tetragonal TaLaNaKO5 (P4/nmm, tetragonal), Mo dopant on a Ta site (Mo_Ta), 1 in 4 by HSE06 hybrid DFT -> calculated maximum gap around the Fermi energy 2.462 eV, calculated E_gap (HOMO-LUMO) 2.456 eV, total spin magnetic moment of the cell 1 μB
trigonal NbZr2Hf2S10 (P3m1, trigonal), neutral Hf vacancy (V_Hf) (site 1 of 2), 45-atom cell by r2SCAN+D3(BJ) -> average outward relaxation of the first-neighbor shell around the defect -0.255 Å, largest atomic shift in the host crystal 0.764 Å
SrCaNF (R3m) by r2SCAN meta-GGA -> average electron effective mass 0.42 m₀
orthorhombic BiPS (Pnma, orthorhombic) by DFT (PBEsol) -> calculated E_g 0.00 eV
tetragonal Fe4RuV5 (P4/mmm, tetragonal) by r2SCAN meta-GGA (remark: doubtful) -> magnetic moment per atom 0.30 μ_B/atom
tetragonal TaTi8 (I4/mmm, tetragonal), (110) surface, 6.1 Å film by r2SCAN+D3(BJ)-ATM -> DOS near E_F (about ±0.2 eV) 1.956 states/eV per atom
orthorhombic dicalcium cuprate (Ca2CuO3) (Immm, orthorhombic), Te dopant on a Cu site (Te_Cu), 1 in 5 by r2SCAN meta-GGA (remark: doubtful) -> substitution energy E_sub 1.61 eV
rhombohedral V3N2 (R-3c, rhombohedral) by HSE06 hybrid DFT -> DOS near E_F (about ±0.4 eV) 0.469 states/eV per atom
rhombohedral MoScO2 (R-3m, rhombohedral) by OFR2 (remark: doubtful: it includes the strain energy of another functional's geometry) -> ΔE_f -2.20 eV/atom
CdZnPbGeAs4 (I-4) by SG4 -> volume 25.7 Å³/atom
monoclinic TaZrHfSi6 (P2, monoclinic) by DFT (PBEsol) -> DOS near E_F (about ±0.4 eV) 0.281 states/eV per atom
tetragonal AlPt2CaSi (P4/nmm, tetragonal), (100) surface, 4.1 Å film by HSE06 hybrid DFT (remark: doubtful) -> DOS near E_F (about ±0.2 eV) 0.317 states/eV per atom
tetragonal PtRu (P4/mmm, tetragonal), (110) surface, 9.5 Å film by r2SCAN+rVV10 -> E_vac − E_F 5.39 eV
triclinic Ba2Sb3AsP2 (P1, triclinic) by r2SCAN meta-GGA -> volume 31.3 Å³/atom
Cu2HgSiS4 (Pmn21) by HSE06 hybrid DFT -> a-axis lattice constant 7.627 Å, lattice parameter b 6.516 Å, c 6.292 Å [experiment: a = 7.592, b = 6.484, c = 6.269 Å (cell quoted from ICSD entry 627928, on the paper's own axes)]
tetragonal Al5Rh2Hf (I4/mmm, tetragonal), (100) surface, 8.1 Å film by DFT (PBEsol) -> DOS near E_F (about ±0.2 eV) 0.578 states/eV per atom
orthorhombic ordered GaP0.75As0.25 (P222_1, orthorhombic), neutral P antisite on the As site (P_As), 32-atom cell by B3LYP -> calculated maximum gap around the Fermi energy 2.555 eV, calculated E_gap (HOMO-LUMO) 2.555 eV [experiment: GaP0.75As0.25 (alloy, F-43m): band gap 2.12 eV (300 K, indirect, single-crystal epitaxial film, optical measurement)]
trigonal Zn3HgCd4Se8 (P3m1, trigonal), S dopant on a Se site (S_Se) (site 4 of 8), 1 in 24 by DFT (PBEsol) -> substitution energy E_sub -0.24 eV
monoclinic PtRhLa4Te2 (P2/m, monoclinic) by DFT (PBEsol) -> DOS near E_F (about ±0.4 eV) 0.596 states/eV per atom
monoclinic WHfBaN4 (P2_1/m, monoclinic), (110) surface, 7.9 Å film by HSE06 hybrid DFT -> average nearest-neighbor distance 1.997 Å, vertical distance between the film's topmost and bottommost nuclei 7.586 Å, shortest interatomic distance 1.803 Å
hexagonal AlAuHf (P-6m2, hexagonal), (11-20) surface, 6.6 Å film by LDA+SOC -> E_vac − E_F 4.69 eV
tetragonal CdSb2 (I4_122, tetragonal), neutral Sb antisite on the Cd site (Sb_Cd), 24-atom cell by DFT (PBEsol) -> DOS near E_F (about ±0.4 eV) 0.302 states/eV per atom
monoclinic MgCa4 (Cc, monoclinic), neutral Mg vacancy (V_Mg), 30-atom cell by r2SCAN+D3(BJ) -> DOS near E_F (about ±0.4 eV) 1.077 states/eV per atom
orthorhombic GaIn2Sb3 (Imm2, orthorhombic) by DFT (PBEsol) -> θ_D from elastic constants 210.5 K
cubic AlPd7 (Fm-3m, cubic), neutral Pd vacancy (V_Pd) (next to 2 Al and 10 Pd), 32-atom cell, Al-rich by mBEEF (remark: doubtful: it includes the strain energy of another functional's geometry) -> defect formation energy 0.91 eV
Zr2WSi2 (P4/mbm), neutral W vacancy, 30-atom cell, from the pure elements by HSE06 hybrid DFT (remark: doubtful: it includes the strain energy of another functional's geometry) -> defect formation energy 2.25 eV
CuZnAs (P63mc), (11-20) surface, 4.1 Å film by r2SCAN meta-GGA -> ionization potential 5.88 eV
PtAl3 (Pnma), (100) surface, 3.4 Å film by DFT (PBEsol) -> DOS near E_F (about ±0.2 eV) 0.456 states/eV per atom
trigonal SbS (P-3m1, trigonal) by r2SCANh -> calculated maximum gap around the Fermi energy 0.374 eV, calculated E_gap (HOMO-LUMO) 0.374 eV
tetragonal lithium tetraiodogallate (LiGaI4) (I-4, tetragonal), neutral Ga vacancy (V_Ga), 48-atom cell by r2SCAN meta-GGA -> calculated maximum gap around the Fermi energy 1.008 eV, calculated E_gap (HOMO-LUMO) 0.586 eV
hexagonal InZrSc (P6_3/mmc, hexagonal), (10-10) surface, 8.6 Å film by HSEsol+SOC (remark: doubtful: it includes the strain energy of another functional's geometry) -> surface energy γ 1.56 J/m²
cubic PtSnGe (F-43m, cubic), (110) surface, 6.6 Å film by HISS (remark: doubtful) -> DOS near E_F (about ±0.2 eV) 0.339 states/eV per atom